orthorhombic vanadium(II) sulfide (VS) (#62) by vdW-DF-C09 (remark: doubtful: it includes the strain energy of another functional's geometry) → formation enthalpy -1.27 eV per atom; vs measured: VS (B8, P63/mmc): formation enthalpy = -188 kJ/mol, or -0.974 eV/atom (298 K)
quadruple perovskite Cu3LaO12Ru4 by LDA+U → density of states N(E) averaged over approximately EF ± 0.4 eV 0.802 states/eV per atom
tetragonal Ag8Ga (100) surface (#139), 8.5 Å film by HSE → workfunction 4.14 eV
tetragonal SSeZn2 (#122) by Stillinger-Weber (force field) → bulk modulus 84 GPa
Ag2GeS3 (Imm2) by HSE → computed E_gap 0.92 eV; vs measured: Ag2GeS3 (Cmc21): band gap = 2.04 eV (powder, UV-vis diffuse reflectance)
tetragonal AlGaNi14 (#123), neutral Ni-site vacancy (VNi) (site 5 of 5), 32-atom cell by GGA-PBEsol → average nearest-neighbor outward relaxation at the defect site -0.026 angstrom, greatest distance moved by any host atom 0.074 angstrom
hexagonal AsNaRb2 (#194), Ge at the As position (GeAs), 1 in 8 by HSE (remark: doubtful: the cells may be in different spin or electronic states, so their differences needn't come from the stated change) → computed maximum gap around the Fermi energy 0.213 eV
tetragonal GaLiS4Zn2 (#121), Cd at the Zn position (CdZn), 1 in 8 by HSE → computed maximum gap around the Fermi energy 3.639 eV, computed energy gap between occupied and unoccupied states 3.639 eV
trigonal S6Se4Sn5 (#156), neutral Sn-site vacancy (VSn) (site 2 of 5), 45-atom cell, from the pure elements by rVV10 → defect formation enthalpy ΔHf 2.34 eV
hexagonal AlBa3N3 (#176), neutral Al-site vacancy (VAl), 42-atom cell by GGA-PBEsol → total spin magnetic moment of the cell 2.995 μ_B, maximum site-projected spin moment 0.612 μ_B
orthorhombic AgCa6Ga5 (010) surface (#65), 23.0 Å film by r²SCAN → workfunction 3.33 eV
tetragonal Al5Co2Ta (#139) by MS-B86bl → density of states N(E) averaged over approximately EF ± 0.4 eV 0.260 states/eV per atom
La2CoRhO6 (R-3), (11-20) surface, 8.4 Å film by HSE (remark: doubtful: it includes the strain energy of another functional's geometry) → specific surface energy 0.89 J m⁻²
orthorhombic CdMgO3Zn (#36) by SCAN+rVV10 (remark: doubtful: it includes the strain energy of another functional's geometry) → energy of mixing ΔE_mix (reference states: CdZn2O3 and CdMg2O3, both in space group P21) -3.702 meV/atom
orthorhombic distrontium silicate (Sr2SiO4) (#70), (001) surface plane, 12.9 Å film by SevenNet-l3i5 (machine-learned potential) → specific surface energy 0.69 J m⁻²
trigonal AlHfPt (#157), neutral Al-site vacancy (VAl), 27-atom cell, from the pure elements by r²SCAN → defect formation enthalpy ΔHf 2.50 eV